1. SrAu2O4 [I4_1/a]: r2SCAN+U heat of formation -1.33 eV per atom
2. Sc3SiC [Pm-3m]: DFT (r2SCAN) volume 17.3 Å3/atom
3. L21 Fe2MnAl: revTPSS magnetic moment per atom 0.00 μB per atom [experiment: saturation moment per atom 0.395 μB (magnetization)]
4. Si19Te8 [R3c]: the study of doping limits (r2SCAN, against HSE06's band edges) E_C − E_F at the n-type doping limit 0.542 eV
5. ordered Ba0.25Sr0.75 [Pm-3m]: DFT-PBEsol mean surface energy of the equilibrium morphology 0.387 J m⁻², surface area fraction of the dominant form on the equilibrium crystal shape 44 %, degree of flatness of the equilibrium particle shape 1, crystal elongation from the Wulff construction 1, sphericity of the Wulff shape 0.94, formation energy ΔE_f for a 5 nm crystallite 0.174 eV per atom
6. TiNiP [Pnma]: DFT (r2SCAN) volume 12.3 Å3/atom
7. Hf7ZrO16 [P-1]: r2SCAN+rVV10 G 103 GPa, elastic modulus 262 GPa
8. KCu3Se2 [C2/m]: DFT (r2SCAN) K_0 43 GPa
9. Y5BiTe5 [C2/m]: r2SCAN+rVV10 volume 31.6 Å3/atom
10. Ti3Si4 [Cmcm], (010) surface: DFT (r2SCAN) electron work function 4.08 eV
11. Zn2Ni3SbO8 [P4_332]: DFT (r2SCAN) largest local moment 1.64 μ_B, saturation magnetic polarisation J_s 0.00 T, E(lowest non-FM order) − E(FM) -3 meV per magnetic atom
12. Lu2IrIn [Fm-3m], (331) surface: DFT (r2SCAN) electron work function 3.80 eV